DFT results

We ran DFT-PBEsol on Pb3Ge5 [Amm2, #38] and found that its atomic volume is 29.3 Å³ per atom. We ran DFT-r2SCAN on Sc3Cu2Al [P4/mmm] and found that its atomic volume is 17.8 Å³ per atom. When CsRb2AsF6 [R3, #146] is calculated with DFT-PBEsol, the atomic volume is 20.5 Å³ per atom. When YOF [Pnma] is calculated with DFT (LDA) (remark: doubtful: it relaxed to a cell whose proportions differ from the given one's by over 8%), the atomic volume is 12.3 Å³ per atom. As measured, YOF (R-3m) has a volume of 13.10 Å³/atom (diffraction). We ran DFT-r2SCAN on Na2CdTiO4 [I-4, #82] and found that its atomic volume is 15.0 Å³ per atom. When ZrSi2-type hafnium disilicide (under 4 GPa pressure) is calculated with DFT-HSE06, the atomic volume is 15.8 Å³ per atom. When HfSi2 (Cmcm) at ambient pressure is measured, the volume is 16.23 Å³/atom (diffraction). We ran DFT-PBEsol on ZrWCoSi2 [I-4m2, #119] (+1.5% (110) biaxial strain) and found that its atomic volume is 15.2 Å³ per atom. We ran BEEF-vdW on ordered AlAs0.6Sb0.4 [Imm2, #44] and found that its atomic volume is 26.3 Å³ per atom.